At the PET-OMat-S (machine-learned potential) level, SrAlSn in P-6m2, No. 187 shows an elastic constant C44 of 21.75 GPa, a Poisson's ratio (Hill average) of 0.235, a longitudinal speed of sound in a polycrystal of 4.247 km/s, a transverse speed of sound in a polycrystal of 2.500 km/s and an elastic Debye temperature of 265.9 K.
According to MACE-MPA-0 (machine-learned potential), Pb2TiSnO6 in I4mm, No. 107 has an elastic constant C44 of 1.28 GPa and a Poisson's ratio (Hill average) of 0.394.
At the SevenNet-l3i5 (machine-learned potential) level, Sr2SbNbO6 in P4/mmm, No. 123 shows an elastic constant C44 of 35.20 GPa.
According to PET-OMat-S (machine-learned potential), Fe2Co4GePb in P4/mmm, No. 123 has an elastic constant C44 of 74.69 GPa.
At the PBE level, B2 TiRu in Pm-3m, No. 221 shows an elastic constant C44 of 86.60 GPa, a Poisson's ratio (Hill average) of 0.287, a longitudinal speed of sound in a polycrystal of 6.530 km/s, a transverse speed of sound in a polycrystal of 3.569 km/s and an elastic Debye temperature of 484.9 K.
When SiO2 (P3221) is measured, the C44 is 58.65 GPa (α-quartz, single crystal, 298 K, constant electric field), the Poisson's ratio is 0.08 (quartz, isotropic mean value for mineral), the longitudinal speed of sound is 6.05 km/s (quartz, isotropic average), the transverse speed of sound is 4.09 km/s (295 K, Voigt-Reuss-Hill average of measured elastic constants) and the Debye temperature is 563 K (from elastic constants, acoustic-resonance spectroscopy). At the rigid-ion Morse (force field) level, quartz (silicon(IV) oxide) in P3_221, No. 154 shows an elastic constant C44 of 49.41 GPa, a Poisson's ratio (Hill average) of 0.105, a longitudinal speed of sound in a polycrystal of 5.932 km/s, a transverse speed of sound in a polycrystal of 3.939 km/s and an elastic Debye temperature of 550.2 K.
At the SevenNet-0 (machine-learned potential) level, Fe2Co5Cu3 in P3m1, No. 156 shows an elastic constant C44 of 29.60 GPa, a Poisson's ratio (Hill average) of 0.343, a longitudinal speed of sound in a polycrystal of 4.398 km/s, a transverse speed of sound in a polycrystal of 2.148 km/s and an elastic Debye temperature of 320.4 K.
According to MACE-MPA-0 (machine-learned potential), HfZrCrN3 in P3m1 has an elastic constant C44 of 112.5 GPa, a Poisson's ratio (Hill average) of 0.291, a longitudinal speed of sound in a polycrystal of 6.360 km/s, a transverse speed of sound in a polycrystal of 3.451 km/s and an elastic Debye temperature of 520.4 K.
According to MACE-MPA-0+D3(BJ) (machine-learned potential), GaAlSeS in P3m1 has an elastic constant C44 of 14.27 GPa and a Poisson's ratio (Hill average) of 0.228.
Experiment gives ZrC (Fm-3m) a C44 of 160 GPa (rock salt (B1)). According to PBEsol, rocksalt zirconium(IV) carbide has an elastic constant C44 of 158.2 GPa.
According to PET-MAD-S 1.6 (machine-learned potential), ordered AlAs0.5Sb0.5 in P4/mmm, No. 123 (at the lattice parameters of Al2PSb) has an elastic constant C44 of 25.06 GPa, a Poisson's ratio (Hill average) of 0.309, a longitudinal speed of sound in a polycrystal of 5.225 km/s, a transverse speed of sound in a polycrystal of 2.748 km/s and an elastic Debye temperature of 336.8 K.
According to PET-OMAD-S (machine-learned potential), ordered ZnSe0.25Te0.75 in R3m, No. 160 has an elastic constant C44 of 20.70 GPa, a Poisson's ratio (Hill average) of 0.297, a longitudinal speed of sound in a polycrystal of 3.837 km/s, a transverse speed of sound in a polycrystal of 2.062 km/s and an elastic Debye temperature of 229.7 K.
According to PBEsol, Pb2SbCl in P3m1, No. 156 has an elastic constant C44 of -3.49 GPa.
At the PET-MAD-S 1.6 (machine-learned potential) level, ordered In0.5Al0.5N in P3m1, No. 156 shows an elastic constant C44 of 69.30 GPa.
According to MACE-MPA-0 (machine-learned potential), Ga3Al3P5As in P3m1, No. 156 has an elastic constant C44 of 35.76 GPa.
At the SevenNet-l3i5 (machine-learned potential) level, Sr2MnFeO6 in P4/mmm, No. 123 shows an elastic constant C44 of 76.84 GPa, a Poisson's ratio (Hill average) of 0.257, a longitudinal speed of sound in a polycrystal of 6.040 km/s, a transverse speed of sound in a polycrystal of 3.452 km/s and an elastic Debye temperature of 500.1 K.